| Formula | Symmetry | System | Functional | Remark | Formation energy [eV per atom] | observed |
|---|---|---|---|---|---|---|
| orthorhombic Cu2NiSn | Cmcm, orthorhombic | - | AM05 | - | -0.06 | Cu2NiSn (alloy, Fm-3m): formation enthalpy = -56.39 kJ/mol (298 K, tin solution drop calorimetry) |
| monoclinic Zn2SnSiN4 | Pc, monoclinic | - | MACE-MPA-0 (machine-learned potential) | - | -0.41 | - |
| rhombohedral molybdenum(IV) sulfide | - | - | LDA | doubtful: it includes the strain energy of another functional's geometry | -1.11 | MoS2 (P63/mmc): formation enthalpy = -275 kJ/mol, or -0.95 eV/atom (298 K) |
| monoclinic molybdenum diselenide (MoSe2) | P21/m, monoclinic | nanosheet, number of layers: 1 | r2SCAN+D3(BJ) | - | -0.55 | - |
| FeNiB2 | Pmn21 | - | PBEsol | - | -0.41 | - |
| CdZnSSe | P3m1 | - | PET-OMat-S (machine-learned potential) | - | -0.64 | - |
| monoclinic TaTi3Ge2Si6 | C2, monoclinic | - | r2SCAN | - | -0.46 | - |
| rhombohedral CoSnCl6 | R3, rhombohedral | nanosheet, number of layers: 1 | rev-vdW-DF2 | - | -0.88 | - |
| Ga5AsSb4 | I-4 | - | PBEsol | - | -0.15 | - |
| orthorhombic ordered NiGe0.5Si0.5 | Pmn21, orthorhombic | - | PET-OMat-S (machine-learned potential) | - | -0.38 | - |
| tetradymite-type Bi2Se2Te | - | nanosheet, number of layers: 1 | PBEsol+D3 | doubtful: it includes the strain energy of another functional's geometry | -0.20 | - |
| rhombohedral Li2TaNbO6 | R3, rhombohedral | - | LDA | doubtful: it includes the strain energy of another functional's geometry | -2.92 | - |
| monoclinic In2AlGaO6 | Cm, monoclinic | - | r2SCAN | doubtful: it includes the strain energy of another functional's geometry | -2.28 | - |
| Zn4Se3Te | P3m1 | - | RPBE | doubtful: it includes the strain energy of another functional's geometry | -0.60 | - |
| α-quartz GeO2 | P3121 | - | LDA | doubtful: it includes the strain energy of another functional's geometry | -1.84 | formation enthalpy = -1.9 eV/atom (298 K, thermochemical tables) |
| BP | P63/mmc | sheet, 1 layer | rSCAN | doubtful: it includes the strain energy of another functional's geometry | -0.07 | - |
| 3C-silicon carbide | F-43m, cubic | - | PBEsol | - | -0.27 | formation enthalpy = -62.7 kJ/mol, or -0.325 eV/atom (3C, 298 K) |
| tetragonal Al4AsP3O16 | I-4, tetragonal | - | PBEsol | - | -2.55 | - |
| monoclinic In8AlGaP2As8 | Pm, monoclinic | - | PET-OMat-S (machine-learned potential) | - | -0.25 | - |
| orthorhombic Pt4Ni2Si3 | Amm2, orthorhombic | - | PET-OMat-S (machine-learned potential) | - | -0.63 | - |
| trigonal MgHgZnTe3 | P3m1, trigonal | - | PET-OMat-S (machine-learned potential) | - | -0.48 | - |
| orthorhombic TaW2 | Fmmm, orthorhombic | - | r2SCAN | doubtful: it includes the strain energy of another functional's geometry | -0.06 | - |
| hexagonal ordered Sc0.5Al0.5N | P-6m2, hexagonal | - | LDA | - | -1.75 | - |
| hexagonal Ta2NbV3N6 | P-6, hexagonal | - | PBE | doubtful: it includes the strain energy of another functional's geometry | -1.19 | - |